Computed values

SevenNet-l3i5 (machine-learned potential) gives the magnesium indium niobium oxide Mg4InNbO8 (No. 82) a lowest zone-center optical phonon frequency (negative if imaginary) of 99.84 cm^-1.
PET-OMat-S (machine-learned potential) predicts that V8Al2C3N3 (No. 156) (remark: without LO-TO splitting) has a maximum zone-center phonon frequency (no LO-TO splitting) of 710 cm^-1.
Measurements on SrTiO3 (Pm-3m) find a volume of 11.91 Å³/atom (diffraction). LDA predicts that cubic SrTiO3 (No. 221) (relaxed from Pmmm) has a volume per atom of 11.5 Å^3/atom.
LDA gives a two-dimensional structure of ZrVSe2Te2 (remark: doubtful) a workfunction of 4.94 eV.
PBEsol predicts that the magnesium manganese oxide Mg3MnO4 (No. 12) has a volume per atom of 9.7 Å^3/atom.
PBEsol predicts that the magnesium zinc sulfide Mg5ZnS6 (No. 12) (ε_[100] = -1%, uniaxial) has a hole effective mass (harmonic mean over directions) of 0.684 m0, an E(ε) − E(0) of 0.760 meV per atom and a uniaxial stress (tension positive) of -1.356 GPa.
When InAs (P63mc) is measured, the highest zone-centre phonon is 217.2 cm⁻¹ (nanostructure, 78 K, Raman scattering). PET-OMat-S (machine-learned potential) predicts that wurtzite InAs (No. 186) (-0.5% (11-20) biaxial strain) (remark: without LO-TO splitting) has a maximum zone-center phonon frequency (no LO-TO splitting) of 201 cm^-1.
PBEsol gives a two-dimensional structure of GeSb2Se2Te2 (biaxially strained in plane by -0.75%) a mean distance to the closest neighbouring atom of 2.838 Å, a geometric thickness (center to center of the outermost atoms) of 10.70 Å, a minimum first-shell coordination distance d_min of Te of 2.947 Å and a longest center-to-vertex distance in the Te coordination polyhedron of 3.123 Å.
When unstrained PbFCl (P4/nmm) is measured, the band gap is 5.2 eV (single crystal, reflection spectroscopy). PBE predicts that matlockite (PbFCl) (No. 129) ((001) biaxial strain, ε_∥ = -2.25%, ε_⊥ = 0) has a calculated E_gap of 3.43 eV.
As measured, GaN (F-43m) has a Knoop hardness of 1830 kgf/mm² (zincblende). As measured, GaN (P63mc) has a transverse speed of sound of 4.44 km/s (from the single-crystal elastic constants) and a Debye temperature of 600 K (298 K). As measured, GaN (wurtzite, P63mc) has a longitudinal speed of sound of 8 km/s. PET-OMAD-S (machine-learned potential) predicts that beta-GaN has an empirically estimated Vickers hardness of 15.12 GPa, an isotropic aggregate V_P of 7.160 km/s, a shear sound speed (polycrystalline) of 4.049 km/s and a θ_D from the mean sound velocity of 596.0 K.
PBE gives K2CuAs (Cmcm) (-0.75% biaxial strain in the (001) plane) a hole effective mass (harmonic mean over directions) of 1.645 m0, an E(ε) − E(0) of 0.472 meV per atom and an average in-plane stress (σ_xx + σ_yy)/2 (tensile > 0) of -0.299 GPa.
r2SCAN+D3(BJ) gives the tin titanium selenide SnTiSe4 (No. 164) (with the lattice vectors of SnGeSe4) a calculated E_g^dir of 0.455 eV.